Simulation summary

- LiAlCr4S8 [F-43m]: MACE-MPA-0 (machine-learned potential) bulk modulus 83 GPa
- Ni5Ga3 [#65], -2% uniaxial strain along [001]: PBEsol lattice parameter a 6.751 Å, b lattice parameter 7.444 Å, unit-cell parameter c 3.621 Å, ρ 9.172 g/cm³, average nearest-neighbor distance 2.428 Å, shortest Ni nearest-neighbour distance 2.376 Å; vs expt.: Ni5Ga3 (Cmmm): a = 6.72, b = 7.53, c = 3.77 Å (diffraction, on the paper's own axes)
- Rb4ZrSe4 [#215], -1% biaxial strain in the (110) plane: PBEsol (remark: doubtful) electron effective mass 0.44 m_0
- HgTe [F-43m]: r2SCAN bulk modulus 40 GPa; vs expt.: bulk modulus = 43 GPa (zincblende)